DFT results

[HSE12] IrNi (space group Pm-3m), on the lattice of IrAl (remark: doubtful; without LO-TO splitting): maximum zone-center phonon frequency (no LO-TO splitting) = 220 cm^-1
[hybrid DFT (HSE06)] HgLiRbF6 (space group P312, No. 149), constrained to the KLiHgF6 lattice (remark: without LO-TO splitting): maximum zone-center phonon frequency (no LO-TO splitting) = 476 cm^-1
[DFT (r2SCAN)] SnRbH (space group P21/m, No. 11): E_form = -0.27 eV per atom
[rev-vdW-DF2] Mo8NbTa (space group Cmmm, No. 65): density of states within about 0.4 eV of the Fermi energy = 0.533 states/eV per atom
[hybrid DFT (HSE06)] dimanganese antimonide (space group P4/nmm, No. 129) (remark: not the ground state): theoretical energy band gap = 0.00 eV
[HSE06+D3(BJ)] 3R-niobium(IV) sulfide (space group R3m, No. 160): theoretical energy band gap = 0.00 eV; vs measured: NbS2 (P63/mmc): band gap 0 eV (a metal, no gap)
[DFT (PBEsol)] AgMgBa (space group P4/nmm, No. 129): density of states within about 0.4 eV of the Fermi energy = 0.780 states/eV per atom, highest Γ-point phonon frequency of the simulation cell = 215.0 cm^-1
[PET-OMat-S (machine-learned potential)] GaCo2Fe (space group Fm-3m, No. 225): minimum optical phonon frequency ω_min at the Γ point (imaginary modes negative) = 209.3 cm^-1
[HISS] B4N2PAs (space group P3m1, No. 156), at 3 GPa: minimum optical phonon frequency ω_min at the Γ point (imaginary modes negative) = 145.0 cm^-1
[PET-OMAD-S+D3(BJ) (machine-learned potential)] AlSc4YN6 (space group Pmmm, No. 47): E_form = -1.96 eV per atom
[r2SCAN+SOC] Pb3Be2S3Se2 (space group R-3m, No. 166): E_form = -0.38 eV per atom
[DFT (PBEsol)] Mg3Zn2Te5 (space group I-4m2): V/N = 31.1 A^3/atom